PBEsol predicts that an atomically thin sheet of W2MoS5Se (-0.5% uniaxial strain along a shortest lattice vector) (remark: doubtful) has an E_vac − E_VBM of 5.81 eV.
PET-OMAD-S (machine-learned potential) gives LiIn3 [No. 221] a K_0 of 40 GPa.
PBEsol predicts that TaNb2AsO10 [No. 6] (at 12 GPa) has a harmonic average of the effective mass of holes over crystal directions of 1.650 m_e.
PBEsol predicts that RuAl2 [I4/mmm] (-1% biaxial strain in the (001) plane) has a lattice strain perpendicular to the (001) planes of 0.856 %.
GW (G0W0 from PBE) gives w-AlN (+3.6% biaxial strain in the (0001) plane, other dimensions held) a computed minimum direct energy gap of 4.942 eV. When unstrained AlN (P63mc) is measured, the band gap is 6.02 eV.
RPBE predicts that Li4CuCoO4 [No. 10] has a max. atomic spin moment m_s of 1.028 Bohr magnetons.
LDA predicts that tetradymite-type Sb2SeTe2 [No. 166] has an average volume per atom of 28.8 Å^3/atom. Experiment gives it a volume of 30.32 Å³/atom (302 K, diffraction).
PBEsol predicts that SnSi7 [No. 6] (-0.5% biaxial strain in the (001) plane) has a computed E_gap of 0.00 eV.
PBEsol predicts that a sheet of Al2TeSe has an electron effective mass m* of 0.43 m_e.
PBEsol gives K2NiF4-type Sr2SnO4 [No. 139] (-1.6% biaxial strain in the (110) plane) an E_strained − E_unstrained of 5.982 meV atom⁻¹ and a mean in-plane stress (negative in compression) of -3.954 GPa.
PBEsol gives C15 ZrZn2 [No. 227] (-2% uniaxial strain along [001]) an average volume per atom of 15.9 Å^3/atom. In experiments on unstrained ZrZn2 (Fd-3m), the volume is 16.86 Å³/atom (diffraction).
PET-OMat-S (machine-learned potential) gives SnSi3C2Ge2 [No. 8] (-0.5% biaxial strain in the (001) plane) an average volume per atom of 16.6 Å^3/atom.